Computed values

We ran LDA on ordered Hg₀.₅Mg₀.₅Se₀.₅Te₀.₅ (Pmm2, no. 25) (at the lattice parameters of HgCdSeTe) (remark: doubtful: the gap is so narrow that the bands may be crossed or inverted) and found that its theoretical electronic band gap is 0.12 eV. We ran optB88-vdW on InScPI (P4mm, no. 99) (at 1.5 gigapascals) and found that its theoretical electronic band gap is 0.00 eV. When Zn₇S₆Se (Imm2, no. 44) is calculated with AM05, the theoretical electronic band gap is 1.81 eV. When MoAg (Cmmm, no. 65) ((100) plane strained biaxially by -0.8%) is calculated with PBEsol, the theoretical electronic band gap is 0.00 eV. When magnesium metagermanate (C2/m, no. 12) is calculated with WC, the theoretical electronic band gap is 2.54 eV. In the lab, MgGeO3 (Pbca) shows an optical gap of 5.68 eV (polycrystal, 295 K, diffuse reflectance). When MoSTe (R3m, no. 160) ((0001) plane strained biaxially by +2.4%) is calculated with HSE06@PBE, the theoretical electronic band gap is 0.69 eV. We ran HSE06 on a 2D slab of plumbous oxide and found that its theoretical electronic band gap is 3.37 eV. We ran GW (G0W0@LDA) on fluorite calcium difluoride ((001) in-plane biaxial strain of -3%, no out-of-plane cell relaxation) and found that its theoretical electronic band gap is 11.33 eV. In experiments on unstrained CaF2 (Fm-3m), the band gap is 12.0 eV (298 K). We ran PBEsol on CdZnH2F2 (Cmmm) and found that its theoretical electronic band gap is 0.72 eV. When WSSe (R3m, no. 160) ((0001) plane strained biaxially by -0.75%) is calculated with GW (G0W0@PBE), the theoretical electronic band gap is 1.24 eV. In experiments on WSSe (R3m), the optical gap is 1.77 eV (film, 1 layer, 295 K, micro-photoluminescence peak). When Cd2SSe (R-3m) is calculated with r²SCAN, the theoretical electronic band gap is 0.15 eV. We ran r²SCAN+D3(BJ) on lanthanum copper oxyselenide (P4/nmm, no. 129) and found that its theoretical electronic band gap is 1.85 eV. As measured, LaCuOSe (P4/nmm) has a band gap of 2.8 eV (powder, diffuse reflectance absorption edge).